Computed values

W2Si3Ge [Amm2]
functional: BEEF-vdW
near-Fermi-level density of states (DOS, window half-width ≈ 0.2 eV): 0.332 states/eV per atom

RhLi$_2$Rb$_2$O$_4$ [C2/m], in the unit cell of K$_2$Li$_2$RhO$_4$
functional: DFT-PBEsol
near-Fermi-level density of states (DOS, window half-width ≈ 0.2 eV): 0.361 states/eV per atom
spin polarization P close to the Fermi level: -50.40 %
maximum spin magnetic moment on a single atom: 0.570 Bohr magnetons

Ru$_2$Bi$_3$ScO$_9$ [C2/m], 5 GPa
functional: DFT-PBEsol
mean atomic volume: 12 Å³ per atom

CrNiSb$_2$ [P6$_3$/mmc]
functional: DFT-r2SCAN
remark: not the ground state
near-Fermi-level density of states (DOS, window half-width ≈ 0.2 eV): 0.553 states/eV per atom
spin polarization P close to the Fermi level: 9.19 %
G$_{VRH}$: 33.67 GPa
polycrystalline Young's modulus (Hill): 87.06 GPa
elastic tensor component C$_{11}$: 104.7 GPa
elastic tensor component C$_{12}$: 43.68 GPa

NpN (neptunium nitride) [Fm$\bar{3}$m]
functional: DFT-r2SCAN
near-Fermi-level density of states (DOS, window half-width ≈ 0.2 eV): 0.760 states/eV per atom
average electron speed at the Fermi level: 2.662 10⁵ m/s
spin polarization P close to the Fermi level: 54.56 %
maximum spin magnetic moment on a single atom: 3.569 Bohr magnetons
measured: ordered moment 1.4 μB (polycrystal, for Np)

C$_3$H$_{12}$GaN [R3m], 6 GPa
functional: PET-MAD-S 1.6+D3(BJ) (machine-learned potential)
mean atomic volume: 7 Å³ per atom
measured: C3H12GaN (R3m) at ambient pressure: volume 9.78 Å³/atom (150 K, diffraction)

NbPt5Pd2 [I4/mmm]
functional: PET-OMAD-S (machine-learned potential)
incompressibility: 236 GPa

RhLi$_2$Cs$_2$O$_4$ [Immm], +1% biaxial strain parallel to (001)
functional: DFT-PBEsol
magnetization M: 0.1 μ_B/atom

MgSiS$_3$ [C2/c]
functional: DFT-r2SCAN
ΔE$_f$: -1.1 eV/atom

CuNiRh$_4$ [P3m1], under uniaxial strain of -1.6% in the [0001] direction
functional: SCAN+rVV10
magnetization M: 0.4 μ_B/atom

SnS$_2$O$_6$ [P$\bar{3}$m1]
functional: SevenNet-l3i5+D3(BJ) (machine-learned potential)
lowest zone-center optical phonon frequency (negative if imaginary): -124.9 cm⁻¹

hcp Ni [P63/mmc], +3% uniaxial strain along [0001]
functional: DFT-r2SCAN
theoretical bandgap: 0.0 eV
measured: unstrained Ni (phase not stated): band gap 0 eV (a metal, no gap)